| crystal | symmetry | observed | functional | remark | result |
|---|---|---|---|---|---|
| Ca2SCl2 | R-3m, no. 166 | - | r²SCAN+D3(BJ) | - | density 2.382 g/cm³; mean distance to the nearest neighbour 2.752 Å; lattice constant a 4.042 Å; lattice constant c 27.06 Å; mean distance from the Ca site to its 6 nearest neighbours 2.790 Å |
| Sr2SbSnP | P21/m, no. 11 | - | r²SCAN | - | density 4.397 g/cm³; mean distance to the nearest neighbour 2.821 Å; lattice constant a 7.120 Å; lattice constant b 4.461 Å; lattice constant c 11.12 Å; β of the conventional cell 107.2 ° |
| CSi3 | R3m, no. 160 | - | r²SCAN | - | density 2.712 g/cm³; mean distance to the nearest neighbour 2.040 Å; lattice constant a 3.418 Å; lattice constant c 34.96 Å; mean distance from the C site to its 4 nearest neighbours 2.014 Å |
| W2VSi6 | C222, no. 21 | - | r²SCAN | - | density 8.285 g/cm³; mean distance to the nearest neighbour 2.499 Å; lattice constant a 4.580 Å; lattice constant b 7.962 Å; lattice constant c 6.454 Å; mean distance from the W site to its 10 nearest neighbours 2.612 Å |
| BaHg | Pm-3m, no. 221 | a = 4.133 Å (CsCl type) | GGA-PBEsol | - | density 8.241 g/cm³; mean distance to the nearest neighbour 3.536 Å; lattice constant a 4.083 Å; mean distance from the Ba site to its 8 nearest neighbours 3.536 Å |
| CSe | Pnma | - | HSE06+D3 | - | density 2.294 g/cm³; mean distance to the nearest neighbour 1.659 Å; lattice constant b 7.009 Å; mean distance from the Se site to its first shell of neighbours 1.659 Å |
| Y4GaN5 | Immm, no. 71 | - | r²SCAN | - | density 5.985 g/cm³; mean distance to the nearest neighbour 2.343 Å; lattice constant a 3.377 Å; lattice constant b 4.858 Å; lattice constant c 16.76 Å; mean distance from the Y site to its 6 nearest neighbours 2.414 Å |
| RbCs4F5 | C2/m | - | r²SCAN | - | density 4.517 g/cm³; mean distance to the nearest neighbour 2.920 Å; lattice constant a 13.93 Å; lattice constant b 4.196 Å; lattice constant c 10.29 Å; β of the conventional cell 119.5 ° |
| Al6TeO12 | R-3, no. 148 | - | GGA-PBEsol | - | density 4.603 g/cm³; mean distance to the nearest neighbour 1.877 Å; lattice constant a 8.641 Å; lattice constant c 8.058 Å; mean distance from the Al site to its 7 nearest neighbours 2.060 Å |
| YAgCuIn | F-43m, no. 216 | - | r²SCAN | - | density 7.967 g/cm³; mean distance to the nearest neighbour 2.939 Å; lattice constant a 6.788 Å; mean distance from the Y site to its 8 nearest neighbours 2.939 Å |
| Rb2ScO6Cl | Fm-3m, no. 225 | - | HSE | - | density 4.918 g/cm³; mean distance to the nearest neighbour 1.953 Å; lattice constant a 7.770 Å; mean distance from the Rb site to its 3 nearest neighbours 2.759 Å |
| La2ZnGa | P4/mmm | - | r²SCAN | - | density 6.413 g/cm³; mean distance to the nearest neighbour 3.254 Å; lattice constant a 3.743 Å; lattice constant c 7.630 Å; mean distance from the Zn site to its 8 nearest neighbours 3.280 Å |
| Hf7Ir | I4/mmm, no. 139 | - | r²SCAN | - | density 14.55 g/cm³; mean distance to the nearest neighbour 2.925 Å; lattice constant a 4.849 Å; lattice constant c 13.99 Å; mean distance from the Hf site to its 8 nearest neighbours 3.007 Å |
| Ga2In4N3As3 | Pmm2, no. 25 | - | r²SCAN | - | density 6.108 g/cm³; mean distance to the nearest neighbour 2.262 Å; lattice constant c 16.01 Å; mean distance from the In site to its first shell of neighbours 2.219 Å |
| cubic LaAlO3 | Pm-3m, no. 221 | LaAlO3 (pseudocubic perovskite, R-3c): density = 6.51 g/cm³ (single crystal, 298 K) | r²SCAN | - | density 6.539 g/cm³; mean distance to the nearest neighbour 2.050 Å; mean distance from La to its 4 nearest neighbours 2.678 Å |
| HfZrMo2Ge2 | I4mm | - | r²SCAN | - | density 9.583 g/cm³; mean distance to the nearest neighbour 2.728 Å; lattice constant a 3.833 Å; lattice constant c 14.32 Å; mean distance from the Mo site to its 8 nearest neighbours 2.712 Å |
| GaNbO4 | Cmcm, no. 63 | - | r²SCAN | - | density 5.011 g/cm³; mean distance to the nearest neighbour 1.860 Å; lattice constant a 5.753 Å; lattice constant b 8.636 Å; lattice constant c 6.046 Å; mean distance from the Nb site to its 4 nearest neighbours 1.858 Å |
| ZnTe | P42/mnm, no. 136 | ZnTe (cubic, F-43m): density = 5.72 g/cm³ (298 K) | r²SCAN | - | density 5.326 g/cm³; mean distance to the nearest neighbour 2.626 Å; lattice constant a 7.443 Å; lattice constant c 4.344 Å; mean distance from the Zn site to its 4 nearest neighbours 2.653 Å |
| CrNi2 | Cmcm, no. 63 | - | r²SCAN | - | density 8.856 g/cm³; mean distance to the nearest neighbour 2.441 Å; lattice constant a 7.360 Å; lattice constant b 4.315 Å; lattice constant c 4.000 Å; mean distance from the Cr site to its 12 nearest neighbours 2.470 Å |
| BaPbSe2 | P4/mmm, no. 123 | - | r²SCAN | - | density 6.296 g/cm³; mean distance to the nearest neighbour 3.204 Å; lattice constant a 4.548 Å; lattice constant c 6.408 Å; mean distance from the Ba site to its 6 nearest neighbours 3.212 Å |
| HfPtS2Se2 | Cm, no. 8 | - | rev-vdW-DF2 | - | density 7.576 g/cm³; mean distance to the nearest neighbour 2.471 Å; lattice constant a 12.16 Å; lattice constant b 3.652 Å; lattice constant c 6.010 Å; β of the conventional cell 101.9 ° |
| BeMn3Se4 | R3m, no. 160 | - | HSE | not the ground state | density 4.240 g/cm³; mean distance to the nearest neighbour 2.444 Å; lattice constant a 4.043 Å; lattice constant c 40.65 Å; mean distance from the Mn site to its 4 nearest neighbours 2.546 Å |
| TiO2 | Pnma | density = 3.87 g/cm³ (TiO2-R (ramsdellite)), a = 9.459, b = 2.958, c = 4.902 Å (diffraction, on the paper's own axes) | r²SCAN | - | density 4.533 g/cm³; mean distance to the nearest neighbour 1.910 Å; lattice constant a 9.976 Å; lattice constant b 3.230 Å; lattice constant c 3.631 Å; mean distance from the Ti site to its 7 nearest neighbours 2.037 Å |
| Cd6ZnSe3Te4 | R3m | - | HSE | - | density 5.578 g/cm³; mean distance to the nearest neighbour 2.691 Å; lattice constant a 4.470 Å; lattice constant c 76.76 Å; mean distance from the Zn site to its 4 nearest neighbours 2.650 Å |